IrNiSi4 [R-3m] by DFT (PBEsol) -> ΔEf -0.51 eV per atom
cadmium chloride (CdCl2) [R-3m], on the lattice of CdBr2 by PBE+D3 -> theoretical smallest valence-to-conduction band gap at the same k-point 3.545 eV; vs experimental value: unstrained CdCl2 (R-3m): band gap 6.4 eV (single crystal, near-normal-incidence reflectance)
ordered InSe0.625S0.375 [P3m1] by r²SCAN+D3(BJ) -> ΔEf -0.70 eV per atom
HfPbSi2O8 [I-4m2] by HSE06@PBE -> theoretical band gap 2.68 eV
barium zirconium sulfide (BaZrS3) [P6_3/mmc] by DFT (PBEsol) (remark: doubtful: it includes the strain energy of another functional's geometry) -> ΔEf -1.83 eV per atom
Rb2RuHgF6 [Fm-3m] by vdW-DF-cx (remark: doubtful: it includes the strain energy of another functional's geometry) -> ΔEf -2.11 eV per atom
Fe3Al3Te4O4 [R3m] by PET-OMat-S (machine-learned potential) -> V/N 20.1 Å^3/atom
Ge2CO2 [I-4m2], +0.5% biaxial strain in the (001) plane by PBE+D3(BJ) -> V/N 12.2 Å^3/atom
Ca2Mg4AsBi3 [P3m1] by r2SCAN meta-GGA -> ΔEf -0.79 eV per atom
TaWAs2Cl2 [P-6m2], at 8 GPa by r²SCAN+D3(BJ) -> average DOS within approximately ±0.2 eV of the Fermi level 0.448 states/eV per atom
Ru5CuAl6 [Cmmm], -1.2% uniaxial strain along [001] by DFT (PBEsol) -> average DOS within approximately ±0.4 eV of the Fermi level 0.496 states/eV per atom, strain-induced change in total energy 1.394 meV atom⁻¹, axial stress under uniaxial loading (tensile positive) -2.989 GPa
W3NbS4Te4 [P3m1], +2.4% biaxial strain in the (0001) plane, other dimensions held by r²SCAN+D3(BJ) -> strain-induced change in total energy 15.59 meV atom⁻¹, mean biaxial stress (tension positive) 4.752 GPa
W2Zr2S5Se3 [P3m1] by r²SCAN+rVV10 -> theoretical band gap 0.00 eV
Mg2ZnO3 [P-3m1] by DFT (PBEsol) -> theoretical band gap 2.96 eV
antimony trisulfide (Sb2S3), 2D sheet, +1% biaxial strain in its plane by r²SCAN+D4 -> ionisation energy 6.32 eV
cubic lanthanum aluminate [Pm-3m] by DFT (PBEsol) -> V/N 10.7 Å^3/atom; vs experimental value: volume 11.08 Å³/atom (diffraction)